r2SCAN meta-GGA predicts that GaHfRu$_{2}$ (space group Immm, #71) has a cell length a of 4.405 Å, a unit-cell edge length b of 4.413 Å, a c-axis length of 6.232 Å, a crystal density of 12.34 g/cm³, an average nearest-neighbor distance of 2.697 Å and a mean Ga–neighbor distance (8 nearest neighbors) of 2.700 Å. HSE06 hybrid DFT predicts that Zn2STe (space group P3m1) (+1.2% biaxial strain in the (11-20) plane) has a relative change in the (11$\bar{2}$0) interplanar spacing of -0.864 %. vdW-DF2 predicts that As$_{4}$B$_{4}$InN (space group R3m, #160) ((10$\bar{1}$0)-plane biaxial strain: -2.4%) has an elastic strain energy of 15.54 meV per atom and a ⟨σ$_{∥}$⟩ (tension positive) of -7.002 GPa. HSE06 hybrid DFT gives NiTe (space group Cmcm) (on the lattice of PtTe) a calculated VBM–CBM gap of 0.00 eV. TASK gives ordered K$_{0.5}$Na$_{0.5}$SbO$_{2}$ (space group C2, #5) an electron band mass of 0.67 mₑ. In experiments on unstrained PtMn (P4/mmm), the volume is 14.66 Å³/atom (diffraction). PET-OMat-S (machine-learned potential) gives PtMn (space group P4/mmm) (+1.5% biaxial strain in the (110) plane) a volume per atom of 15.2 A^3/atom. DFT (PBEsol) gives AgCu$_{2}$I$_{4}$ (space group P$\bar{4}$2m, #111) ((001)-plane biaxial strain: +2.4%) (remark: doubtful: the average over energy may be far from the value at the Fermi level itself, and can even change the other way) a density of states N(E) averaged over approximately E$_{F}$ ± 0.2 eV of 0.719 states/eV per atom. r2SCAN meta-GGA gives Al$_{2}$Be$_{2}$N$_{3}$P$_{3}$Si$_{2}$ (space group P1, #1) a volume per atom of 12.7 A^3/atom. r2SCAN meta-GGA gives rhombohedral molybdenum diboride (under an applied pressure of 10 GPa) a volume change of -2.995 %. DFT (PBEsol) gives Mg2Sc2Ni (space group I4/mmm) (+2% biaxial strain in the (001) plane) (remark: without LO-TO splitting) a highest Γ-point phonon frequency of 275 cm^-1. vdW-DF gives ScGa2N3 (space group Imm2) (on the lattice of ScIn2N3) a calculated smallest direct gap of 1.617 eV. Experimentally, Au5Sn (R32) at ambient pressure has a volume of 17.88 Å³/atom (diffraction). DFT (PBEsol) predicts that Au5Sn (space group R32) (at 5 GPa) has a volume per atom of 17.3 A^3/atom. Hartree-Fock gives ordered Cd$_{0.25}$Zn$_{0.75}$O (space group R3m, #160) a volume per atom of 13.2 A^3/atom. r2SCAN meta-GGA predicts that RbScTe$_{2}$ (space group P6$_{3}$/mmc, #194) ((0001)-plane biaxial strain: -0.8%) (remark: without LO-TO splitting) has a highest Γ-point phonon frequency of 250 cm^-1. SevenNet-0+D3(BJ) (machine-learned potential) predicts that HgIn$_{4}$SSb$_{4}$ (space group R3m, #160) has a lowest zone-center optical phonon frequency (negative if imaginary) of 12.48 cm^-1. In experiments on Si (Fd-3m), the volume is 20.02 Å³/atom (298 K, diffraction). WC gives bct silicon (space group I4/mmm, #139) a volume per atom of 21.5 A^3/atom.